## Cd2Si2PSb2As [C2]
MACE-MPA-0 (machine-learned potential) results
S-wave velocity of the polycrystalline material: 1.935 km/s
elastic-constant Debye temperature T_D: 215.8 K

## CsCl-type rubidium hydride
LDA results
mean atomic volume: 20.1 Å3/atom
lab value: RbH (Fm-3m): volume 27.35 Å³/atom (298 K, diffraction)

## 2H-niobium diselenide
BEEF-vdW results
D(E) averaged from about 0.2 eV below to about 0.2 eV above E_F: 0.972 states/eV per atom

## Hg7S6Se [R3m]
PET-OMAD-S+D3(BJ) (machine-learned potential) results
mean atomic volume: 25.0 Å3/atom